Formula; Symmetry; System; experiment; Functional; Remark; Computed smallest direct gap [eV]
antifluorite Mg2Ge; -; -; smallest direct gap 1.64 eV (antifluorite, E0 transition at k = 0, tentative assignment, electroreflectance); GW (G0W0@PBE); -; 1.786
half-Heusler ScAuSn; F-43m; at 1.5 GPa; -; DFT-LDA; -; 1.483
ScAlN2; R3m; -; -; DFT-LDA; -; 3.084
zinc-blende BeSe; F-43m; -0.75% biaxial strain in the (001) plane; unstrained BeSe (zincblende, F-43m): smallest direct gap 5.5 eV (direct gap at zone centre); HSE06@PBE; -; 5.546
3R-CuInO2; -; -; -; GGA-PBE; -; 0.590
GaAl3N4; P-4m2, #115; -; Al0.75Ga0.25N (alloy, wurtzite, P63mc): band gap 5.25 eV (film, 300 K, deep-UV photoluminescence); HSE06@PBE; -; 4.626
zinc-blende InP; F-43m, #216; -2.25% uniaxial strain along [001], other dimensions held; unstrained InP (F-43m): band gap 1.42 eV; GGA-PBE; -; 0.715
3C-SiC; F-43m; +2% uniaxial strain along [110]; unstrained SiC (cubic, F-43m): smallest direct gap 6.0 eV (300 K); PBE0; -; 6.312
C; Fd-3m, #227; +1% biaxial strain in the (001) plane; unstrained C (diamond, Fd-3m): smallest direct gap 7.4 eV (298 K); GW (G0W0@PBE); -; 7.081
calcite-type ZnCO3; -; -; -; GGA-PBE; -; 4.667
AlBP2; P3m1, #156; -; -; HSE06@PBE; -; 2.107
LiF; Fm-3m, #225; -; band gap 13.7 eV (single crystal, direct); PBE0; -; 12.32
RuSe2; Pa-3; at 4.5 GPa; -; DFT-LDA; doubtful: the gap is so narrow that the bands may be crossed or inverted; 0.532
rock-salt RbI; Fm-3m, #225; -; band gap 6.3 eV (rock salt, mostly low-temperature values); HSE06 hybrid DFT; -; 4.839
antifluorite Li2Te; Fm-3m, #225; at 3 GPa; -; GW (G0W0@PBE); -; 5.000
InAl2As3; I-4m2, #119; on the lattice of InAl2Sb3; -; r²SCAN+D3(BJ); doubtful: the gap is so narrow that the bands may be crossed or inverted; 0.058